Calculations on C22H36N4O8 in P-1 with r2SCAN+rVV10 yield an electrons per atom (filled shells, N 2p) of 3.6 and a band centre from the valence band top (filled shells, N 2p) of -6.60 eV. With r2SCAN+rVV10, we obtain for Ba₂S₈Zr₃ in No. 12 a volume of 27 Å³/atom. With DFT-r2SCAN, we obtain for Ca₃Cu₂In₇ in No. 166 a states at the Fermi level per eV per atom of its element (Ca 3d) of 0.37, a states at the Fermi level per eV per atom of its element (Cu 3d) of 0.064, a states at the Fermi level per eV per atom of its element (In 5s) of 0.072 and a states at the Fermi level per eV per atom of its element (In 5p) of 0.33. With DFT-r2SCAN, we obtain for Al₃N₃V₄Zr₂ in No. 15 a net magnetic moment of 0.0 μB/atom. Calculations on BiCoSc₃ in No. 11 with DFT-r2SCAN yield a shear modulus of 29.6 GPa, a Young's modulus of 77.1 GPa, a Poisson ratio of 0.30, a density of 6.15 g/cm³, a hydrostatic bulk modulus of 64.0 GPa and a universal anisotropy index of 0.93. In the lab, FeRu2Sn (Fm-3m) shows a volume of 14.91 Å³/atom (diffraction). With DFT-r2SCAN, we obtain for Heusler FeRu₂Sn a volume of 15 Å³/atom. Calculations on In₃Te in No. 44 with r2SCAN+rVV10 yield an electrons per atom (filled shells, In 5s) of 1.4, a band centre from the Fermi level (filled shells, In 5s) of -4.67 eV, an electrons per atom (filled shells, In 5p) of 1.6, an electrons per atom (filled shells, Te 5s) of 1.7, a band centre from the Fermi level (filled shells, Te 5s) of -11.30 eV and an electrons per atom (filled shells, Te 5p) of 4.2. Calculations on ordered In₀.₅Al₀.₅Sb in No. 160 with r2SCAN+SOC yield a valence split off energy of 0.68 eV, a valence spin splitting of 0.00 meV and a conduction spin splitting of 0.00 meV. With DFT-r2SCAN, we obtain for the 193Ir Mössbauer resonance in Ga₃Hf₃IrNi₂ in No. 189 an isomer shift against Ir metal (Ir) of 0.71 mm/s. With r2SCAN+rVV10, we obtain for AsBr₆Li₂Tl in No. 148 an electron density of states mass of 2.1 m_e, an effective density of conduction states at 300 K of 7.4e+19 per cm³, a distance to the next conduction band of 0.14 eV, a hole mass of 0.58 m_e, a hole density of states mass of 0.55 m_e and an effective density of valence states at 300 K of 1e+19 per cm³. Calculations on GaMg₄Sn₂ in No. 139 with DFT-r2SCAN yield an absorption of a small sphere in water (400 to 700 nm) of 10 μm²/μm³ and an absorption of a small sphere in water (700 to 1350 nm) of 4.2 μm²/μm³. Calculations on Ba₃Ca₂S₆Sr in No. 12 with r2SCAN+rVV10 yield a mean Bader charge (Ba) of 1.44 e, a mean Bader charge (Sr) of 1.52 e, a mean Bader charge (Ca) of 1.54 e and a mean Bader charge (S) of -1.49 e. With DFT-r2SCAN, we obtain for skutterudite Ru₄Sb₁₂Sr an electrons per atom (filled shells, Ru 4d) of 7.7, a band centre from the Fermi level (filled shells, Ru 4d) of -1.74 eV, an electrons per atom (filled shells, Sb 5s) of 1.7, a band centre from the Fermi level (filled shells, Sb 5s) of -8.99 eV, an electrons per atom (filled shells, Sb 5p) of 3.3 and a band centre from the Fermi level (filled shells, Sb 5p) of -2.70 eV. With DFT-r2SCAN, we obtain for GeIn₂SiSr₃ in No. 44 an interband ε2 (0.5 eV) of 6.2, an interband ε2 (0.75 eV) of 7.6, an interband ε2 (1 eV) of 11, an interband ε2 (1.25 eV) of 11, an interband ε2 (1.5 eV) of 12 and an interband ε2 (2 eV) of 13. Calculations on NaTc12Br25 in P-1 with r2SCAN+rVV10 yield a bulk over shear modulus of 2.06, a longitudinal sound speed of 2.27 km/s, a transverse sound speed of 1.23 km/s, a mean sound speed of 1.37 km/s, a Debye temperature of 134 K and a minimum lattice thermal conductivity of 0.28 W/(m K). With DFT-r2SCAN, we obtain for Si₆TiV₂ in No. 21 an interband ε2 (3 eV) of 15 and an interband ε2 (5 eV) of 25. Calculations on tavorite-type FLiO₄PV with r2SCAN+U yield an electrons per atom (filled shells, F 2p) of 5.7 and a band centre from the valence band top (filled shells, F 2p) of -5.58 eV. Calculations on Br₂CeCl₄Rb₂ in No. 139 with r2SCAN+rVV10 yield an energy above hull of 12 meV/atom, a cohesive energy of 3.79 eV/atom and a density of 3.54 g/cm³. With DFT-r2SCAN, we obtain for ClCu₆InO₈ in No. 225 an interband ε2 (0.5 eV) of 16, an interband ε2 (0.75 eV) of 9.3, an interband ε2 (1 eV) of 5.6, an interband ε2 (1.25 eV) of 3.1, an interband ε2 (1.5 eV) of 3.5 and an interband ε2 (2 eV) of 5.9. With DFT-r2SCAN, we obtain for FeNiPt₆ in No. 123 a reflectance (450 nm) of 70 %, a reflectance (550 nm) of 71 %, a reflectance (633 nm) of 69 % and a reflectance (650 nm) of 69 %. With DFT-r2SCAN, we obtain for Cu₂Pd₇ in No. 12 a bulk modulus of 179 GPa. Calculations on La2Ir3CuSi4 in P-4m2 with DFT-r2SCAN yield an electrons per atom (filled shells, La 5d) of 2.3, a band centre from the Fermi level (filled shells, La 5d) of -2.92 eV, an electrons per atom (filled shells, La 4f) of 0.2, a band centre from the Fermi level (filled shells, La 4f) of -2.09 eV, an electrons per atom (filled shells, Ir 5d) of 8.1 and a band centre from the Fermi level (filled shells, Ir 5d) of -3.14 eV. Calculations on K2MgSnPo4 in I-42m with DFT-HSE06 yield a theoretical band gap of 1.1 eV. With r2SCAN+rVV10, we obtain for K2CeHgS4 in P2/m an electron density of states mass of 31 m_e, an effective density of conduction states at 300 K of 4.2e+21 per cm³, a distance to the next conduction band of 0.00 eV, a hole mass of 1.3 m_e, a hole density of states mass of 2.4 m_e and an effective density of valence states at 300 K of 9.3e+19 per cm³.